We ran HSE06@PBE on hafnium dioxide in No. 12 and found that its calculated energy gap is 6.80 eV. When HfO2 (phase not stated) is measured, the band gap is 5.65 eV (indirect).
We ran PBE on SrCaTi2O6 in Cmcm and found that its calculated energy gap is 2.04 eV.
When hafnium orthosilicate in No. 46 is calculated with HSE06@PBE, the calculated energy gap is 6.11 eV. As measured, HfSiO4 (amorphous) has a band gap of 6.0 eV.
We ran PBEsol on Ta3WC2N2 in Cm and found that its calculated energy gap is 0.00 eV.
We ran HSE06@PBE on Sn2GeSi3N8 in C2 and found that its calculated energy gap is 3.02 eV.
We ran r2SCAN on fluorite cerium(IV) oxide (+3% shear strain between [110] and [001]) and found that its calculated energy gap is 2.15 eV. When unstrained CeO2 (Fm-3m) is measured, the band gap is 3.2 eV (approximate value).
When SbB3N4 in No. 25 (on the lattice of AlB3N4) is calculated with PBE+D3(BJ), the calculated energy gap is 0.00 eV.
We ran rev-vdW-DF2 on lead monoxide in No. 31 (+0.75% biaxial strain in the (010) plane) and found that its calculated energy gap is 1.72 eV. In experiments on PbO (P4/nmm), the band gap is 1.94 eV (an indirect gap, at 300 K, by optical absorption, on a single crystal).
When KLaSn2O6 in No. 123 is calculated with PBE0@PBE, the calculated energy gap is 3.87 eV.
When CsKAgInCl6 in P42/mmc is calculated with HSE06@PBE, the calculated energy gap is 2.22 eV.
We ran WC on RbHgF3 in No. 221 (+3% biaxial strain in the (001) plane) and found that its calculated energy gap is 0.32 eV.
When InGa2As2Sb in No. 156 (-2.4% uniaxial strain along [1-100]) is calculated with PBEsol, the calculated energy gap is 0.00 eV.
When Sr2HfZrO6 in P4/mcc is calculated with PBEsol, the calculated energy gap is 3.75 eV.
We ran HSE06@PBE on InGa3Se2S2 in No. 156 (+2% biaxial strain in the (0001) plane) and found that its calculated energy gap is 1.23 eV.
We ran PBEsol on GeCo in No. 221 (no spin) and found that its calculated energy gap is 0.00 eV. Experimentally, GeCo (P213) has a band gap of 0 eV (metallic, no gap).
We ran LDA on calcium nitride fluoride in No. 164 and found that its calculated energy gap is 1.54 eV.